Simulation summary

VHf₂NbC₄ (space group #65) by HSE06 → average volume per atom 11.2 Å³ per atom
MgCdS2 (space group R3m), at 6 GPa by LDA → average volume per atom 21.4 Å³ per atom
BaRhAl₆ (space group #123) by SOGGA → average volume per atom 19.9 Å³ per atom
TaIn2F8 (space group C2/m) by rev-vdW-DF2 → average volume per atom 16.3 Å³ per atom
CaIrSn (space group P4/nmm), at 3 GPa by AM05 → average volume per atom 21.7 Å³ per atom
B4P3Sb (space group P3m1), -0.5% uniaxial strain along [1-100] by BEEF-vdW → average volume per atom 13.3 Å³ per atom
GaAl₂As₃ (space group #44) by MACE-MPA-0 (machine-learned potential) → average volume per atom 23.5 Å³ per atom
PdAu4In (space group P-1) by r2SCAN → average volume per atom 17.5 Å³ per atom
CdSnS₂ (space group #12), (001) plane strained biaxially by +1.2% by r2SCAN → average volume per atom 22.7 Å³ per atom
CaPdAl (space group #129) by PET-MAD-S 1.6 (machine-learned potential) → average volume per atom 21.6 Å³ per atom
MoIr (space group #123) by PET-OMAD-S (machine-learned potential) → average volume per atom 14.5 Å³ per atom [expt.: MoIr (Pmma): volume 14.64 Å³/atom (diffraction)]
Si2GeP4 (space group Imma) by r2SCAN → average volume per atom 17.7 Å³ per atom
zinc-blende BeS, (110) plane strained biaxially by -1% by PBEsol → average volume per atom 13.9 Å³ per atom
Ti2Nb4N3 (space group Cm) by PBEsol → average volume per atom 12.8 Å³ per atom
RhPt₂ (space group #164) by r2SCAN-L → average volume per atom 15.2 Å³ per atom
RuO₄ (space group #121), at 1.5 GPa by rVV10 → average volume per atom 14.1 Å³ per atom
NaSr₂InI₂Br₄ (space group #1), at 0.5 GPa by r2SCAN → average volume per atom 38.4 Å³ per atom
YMoC₂ (space group #194) by r2SCAN+SOC → average volume per atom 12.5 Å³ per atom
Sc₂In₂YN₅ (space group #166) by AM05 → average volume per atom 12.3 Å³ per atom
Nb4CSb2P (space group P-3m1) by OFR2 → average volume per atom 17.2 Å³ per atom
Cs₂NaIrO₆ (space group #225) by r2SCAN → average volume per atom 16.3 Å³ per atom
Pb₄SnTe₅ (space group #166), (0001) plane strained biaxially by -1% by MACE-MPA-0 (machine-learned potential) → average volume per atom 34.6 Å³ per atom
NiSi (space group C2/m) by HSE12s → average volume per atom 12.3 Å³ per atom [expt.: NiSi (Pnma): volume 12.09 Å³/atom (diffraction)]
InGa3P4 (space group P3m1), -2.4% biaxial strain in the (10-10) plane by HSE06 → average volume per atom 21.0 Å³ per atom
Mg₂LaZn₃ (space group #191) by PET-OMat-S (machine-learned potential) → average volume per atom 20.7 Å³ per atom
Ag₂HgSiS₂Se₂ (space group #42) by PET-OMat-S (machine-learned potential) → average volume per atom 24.9 Å³ per atom
TiSiC₂ (space group #156) by PBEsol → average volume per atom 11.5 Å³ per atom
Rb2BaPtO4 (space group I-4m2) by HSE03 → average volume per atom 18.8 Å³ per atom
B2 RhAl, uniaxially strained by -1% along [110] by HSE06 → average volume per atom 13.0 Å³ per atom
Gd2In (space group P63/mmc) by r2SCAN → average volume per atom 28.9 Å³ per atom [expt.: volume 28.57 Å³/atom (diffraction)]
GaN by LDA → average volume per atom 11.1 Å³ per atom [expt.: volume 11.52 Å³/atom (diffraction)]
RbCrSe₂ (space group #119) by PBEsol → average volume per atom 27.0 Å³ per atom